{"formula": "Sc6ZnAl5", "sg": "Cmmm", "xc": "r2SCAN+D3(BJ)", "computed bandgap [eV]": 0.0}
{"formula": "K3InBr4", "sg": "I4/mmm", "case": "(100) surface, 13.1 Å film", "xc": "HSE03", "computed bandgap [eV]": 3.4}
{"formula": "In2NAs", "sg": "Pmc2_1, orthorhombic", "case": "(1 1 0) surface plane, film 10.1 angstroms in thickness", "xc": "r2SCAN+SOC", "computed bandgap [eV]": 0.7}
{"formula": "ZnPdF6", "sg": "R-3, rhombohedral", "xc": "HSE06", "computed bandgap [eV]": 3.9}
{"formula": "La2Mg6Ge3", "sg": "P-62m, hexagonal", "xc": "HSE06", "computed bandgap [eV]": 0.0}
{"formula": "Ag2CdGeS4", "sg": "Pmn21", "xc": "evGW@r2SCAN", "computed bandgap [eV]": 1.8, "experiment": "Ag2CdGeS4 (Pna21): band gap = 2.32 eV (UV/vis/NIR diffuse reflectance)"}
{"formula": "InZr2N", "sg": "Cmcm, orthorhombic", "case": "(0 0 1) surface plane, film 9.2 angstroms in thickness", "xc": "HSEsol", "computed bandgap [eV]": 0.0}
{"formula": "HfPtGe", "sg": "Pnma", "case": "(001) surface, 19.1 Å film", "xc": "HSE06", "computed bandgap [eV]": 0.0}
{"formula": "AlMn2Ta", "sg": "Fm-3m, cubic", "xc": "LDA", "computed bandgap [eV]": 0.0}
{"formula": "WNbTa4", "sg": "P4/mmm, tetragonal", "case": "(1 1 0) surface plane, film 6.9 angstroms in thickness", "xc": "r2SCAN+SOC", "computed bandgap [eV]": 0.0}
{"formula": "Al3Ga2Mg2", "sg": "C2/m, monoclinic", "case": "(0 1 0) surface plane, film 10.1 angstroms in thickness", "xc": "LDA", "computed bandgap [eV]": 0.0}
{"formula": "Sn2Ag3Au4", "sg": "C2/m, monoclinic", "case": "(0 0 1) surface plane, film 17.1 angstroms in thickness", "xc": "HSE06", "computed bandgap [eV]": 0.0}
{"formula": "ordered Hf0.5Zr0.5Ag", "sg": "P4mm, tetragonal", "case": "(1 1 0) surface plane, film 9.7 angstroms in thickness", "xc": "r2SCAN", "computed bandgap [eV]": 0.0}
{"formula": "ordered Sn0.5Si0.5O2", "sg": "Cmmm, orthorhombic", "case": "(0 1 0) surface plane, film 12.9 angstroms in thickness", "xc": "r2SCAN", "computed bandgap [eV]": 2.2}
{"formula": "Sn2Pd8Pt", "sg": "Immm, orthorhombic", "case": "(0 0 1) surface plane, film 17.8 angstroms in thickness", "xc": "PBEsol", "computed bandgap [eV]": 0.0}
{"formula": "Rh2BaGeP", "sg": "I4mm, tetragonal", "case": "(1 0 0) surface plane, film 8.0 angstroms in thickness", "xc": "r2SCAN+D3(BJ)-ATM+SOC", "computed bandgap [eV]": 0.0}